* Cu2In2STe3 in C2: MS1 volume per atom 27.6 Å3/atom
* thortveitite (scandium pyrosilicate), +1.5% biaxial strain in the (100) plane: PET-OMat-S (machine-learned potential) volume per atom 12.0 Å3/atom; vs measured: unstrained Sc2Si2O7 (C2/m): volume 11.47 Å³/atom (diffraction)
* tetragonal Y2IrIn in P4/mmm: AM05 volume per atom 22.7 Å3/atom
* tetragonal vanadium digermanide in I4/mmm: HSE12s+SOC volume per atom 14.2 Å3/atom
* NaLiCuPS4 in I-4: GGA-PBEsol volume per atom 19.2 Å3/atom
* TaNbAu3 in Cmcm: HISS volume per atom 17.3 Å3/atom
* SbRuF6 in R-3: r²SCAN volume per atom 14.8 Å3/atom
* monoclinic Ti2TaW5 in C2/m: EAM (force field) volume per atom 16.5 Å3/atom